Computed values

LaYO3 in P21/m, (010)-oriented surface, film 7.5 angstroms in thickness / WC / electron affinity χ 0.65 eV
RuAl, (110) film, approximately 11 Å thick, with Ti on the outermost Al sites / r2SCAN+SOC / electron work function 4.79 eV
ScAlO3 in R3c / GW (G₀W₀@PBE) / calculated E_g 7.32 eV
ZrTe2 in P-3m1 / PBE+D3(BJ) / density of states within about 0.4 eV of the Fermi energy 0.343 states/eV per atom
GaAlNAs in R3m, (11-20)-oriented surface, film 3.5 angstroms in thickness / DFT-LDA / electron affinity χ 3.52 eV
GeSi5N8 in Pm, Va_Si (q = 0) (site 4 of 5), supercell size: 28 atoms / PBEsol0 / calculated largest E_g near the Fermi energy 3.226 eV / calculated HOMO-LUMO gap 0.000 eV / net spin magnetic moment per cell 4 μ_B / maximum spin magnetic moment on a single atom 0.718 μ_B
r-BN, sheet, 3L / HSE / calculated E_g 5.55 eV; vs expt.: BN (R3m): optical gap 6.15 eV (film, 1 layer, 4 K, deep-UV reflectance contrast)
SiGe in Pnma, (100) surface, 16.3 Å film, hydrogen-capped / r²SCAN / ionization potential (IP) 4.46 eV
WP2 in Cmc21, (010)-oriented surface, film 22.4 angstroms in thickness / GGA-PBE / surface energy σ 1.41 J/m2
I-AuBr in I41/amd / SevenNet-0 (machine-learned potential) / atomic volume 32.7 Å³/atom; vs expt.: volume 27.85 Å³/atom (diffraction)
HfTiO4 in Pmma, (100)-oriented surface, film 7.8 angstroms in thickness / WC / electron affinity χ 4.58 eV
MgIn2HfO6 in P-3m1, Bi_Mg, 1 of 4 replaced / r²SCAN / substitution energy E_sub 3.16 eV